Computed values

Cd1 O3 Pb1 (space group #148) / HSE06 / a-axis length 5.649 Å / lattice parameter c 15.10 Å / ρ_calc 8.776 g/cc / mean distance to the closest neighbouring atom 2.154 Å / shortest interatomic distance 2.132 Å
C1 Hf1 N1 Zr1 (space group #156), point defect Cl_N (site 1 of 3), 1 in 9 / r2SCAN / a-axis length 3.302 Å / lattice parameter c 16.14 Å / average nearest-neighbor distance at the 6-coordinate dopant site 2.597 Å / change in average atomic volume 2.904 %
Pd13Te3 (space group Fd-3m), P substituting for Te (site 1 of 2), 1 in 6 / r2SCAN / a-axis length 12.73 Å / average nearest-neighbor distance at the 8-coordinate dopant site 2.500 Å / change in average atomic volume -1.387 %
Co1 Ni4 Pt5 (space group #123), point defect Zn_Pt (site 2 of 3), 10% Zn / PBEsol / a-axis length 2.663 Å / lattice parameter c 17.98 Å / average nearest-neighbor distance at the 12-coordinate dopant site 2.608 Å / change in average atomic volume -0.985 %
P1 Sr2 (space group #166) / r2SCAN / a-axis length 4.460 Å / lattice parameter c 22.42 Å / ρ_calc 2.659 g/cc / mean distance to the closest neighbouring atom 3.011 Å / shortest interatomic distance 3.011 Å
BaTiO3 (space group Amm2) / HSE06 / a-axis length 3.942 Å / b lattice parameter 5.709 Å / lattice parameter c 5.751 Å; vs lab value: a = 3.983, b = 5.675, c = 5.695 Å (diffraction, on the paper's own axes)
dititanium carbide (space group #141), point defect Ru_Ti, 1 in 16 / r2SCAN / a-axis length 6.036 Å / lattice parameter c 8.602 Å / average nearest-neighbor distance at the 3-coordinate dopant site 2.094 Å / change in average atomic volume -2.152 %
V2Pt9Ag (space group P4/mmm), Au substituting for Pt (site 1 of 4), 1 in 18 / r2SCAN / a-axis length 3.917 Å / lattice parameter c 11.84 Å / average nearest-neighbor distance at the 12-coordinate dopant site 2.848 Å / change in average atomic volume 0.706 %
Pb2Sn2SeTe3 (space group R3m) / r2SCAN / a-axis length 4.494 Å / lattice parameter c 44.45 Å
chalcopyrite zinc germanium phosphide, point defect Cr_Zn, 1 in 8 / r2SCAN / a-axis length 5.458 Å / lattice parameter c 10.72 Å / average nearest-neighbor distance at the 4-coordinate dopant site 2.377 Å / change in average atomic volume 0.477 %
Al4 Au1 Ca1 Ge2 (space group #166) / r2SCAN / a-axis length 4.186 Å / lattice parameter c 32.07 Å
Ca1 Cu1 Y2 (space group #123), point defect Li_Cu, 1 in 8 / r2SCAN / a-axis length 3.557 Å / lattice parameter c 9.303 Å / average nearest-neighbor distance at the 8-coordinate dopant site 3.084 Å / change in average atomic volume 0.801 %
B2 CoFe (space group #221), point defect Ru_Co, 1 in 16 / PBEsol / a-axis length 2.813 Å / average nearest-neighbor distance at the 8-coordinate dopant site 2.480 Å / change in average atomic volume 1.122 %
F5 Mg1 Mo1 (space group #15) / r2SCAN (remark: not the ground state) / a-axis length 8.612 Å / b lattice parameter 6.394 Å / lattice parameter c 7.506 Å
Ag4 Ba2 In1 Sn3 (space group #21), point defect Ge_Sn (5-fold site), 1 in 9 / r2SCAN / a-axis length 6.795 Å / b lattice parameter 6.795 Å / lattice parameter c 11.46 Å / average nearest-neighbor distance at the 5-coordinate dopant site 2.656 Å / change in average atomic volume -1.304 %
Cu3 Ga3 Rh1 (space group #176) / r2SCAN / a-axis length 7.153 Å / lattice parameter c 4.139 Å / ρ_calc 9.103 g/cc / mean distance to the closest neighbouring atom 2.545 Å / shortest interatomic distance 2.527 Å
Ta2CrFe3 (space group R-3m) / PBEsol / a-axis length 4.811 Å / lattice parameter c 11.38 Å / ρ_calc 12.70 g/cc / mean distance to the closest neighbouring atom 2.479 Å / average distance d_avg from Fe to the 12 nearest atoms 2.583 Å
Y2PTe (space group R3m) / r2SCAN / a-axis length 4.081 Å / lattice parameter c 21.70 Å
Se3 Te3 Ti1 Zr2 (space group #8), point defect Bi_Se (next to 3 Zr), 1 in 9 / r2SCAN+D3(BJ) / a-axis length 14.42 Å / b lattice parameter 3.817 Å / lattice parameter c 9.366 Å / average nearest-neighbor distance at the 3-coordinate dopant site 2.990 Å / change in average atomic volume 0.027 %
Ir3 Ru1 (space group #194), point defect Mn_Ru, 1 in 6 / r2SCAN / a-axis length 5.451 Å / lattice parameter c 4.364 Å / average nearest-neighbor distance at the 12-coordinate dopant site 2.710 Å / change in average atomic volume -0.055 %
Y5Rh2Ag (space group Fmmm), Cu substituting for Ag, 1 in 4 / r2SCAN / a-axis length 10.79 Å / b lattice parameter 10.80 Å / lattice parameter c 13.54 Å / average nearest-neighbor distance at the 10-coordinate dopant site 3.241 Å / change in average atomic volume -0.738 %
double perovskite NaLa2RuO6, point defect Re_Ru, 1 in 4 / r2SCAN (remark: not the ground state) / a-axis length 5.606 Å / b lattice parameter 5.950 Å / lattice parameter c 9.751 Å / average nearest-neighbor distance at the 6-coordinate dopant site 1.897 Å / change in average atomic volume 0.257 %
Mg2 N4 Si1 Ti1 (space group #31), point defect As_N (site 1 of 3), 1 in 16 / HSE06 / a-axis length 6.417 Å / b lattice parameter 5.794 Å / lattice parameter c 5.128 Å / average nearest-neighbor distance at the 4-coordinate dopant site 2.347 Å / change in average atomic volume 4.369 %
delafossite silver indium oxide (space group #166), point defect Hf_Ag, 1 in 7 / r2SCAN / a-axis length 3.293 Å / lattice parameter c 19.16 Å / average nearest-neighbor distance at the 2-coordinate dopant site 2.003 Å / change in average atomic volume 1.664 %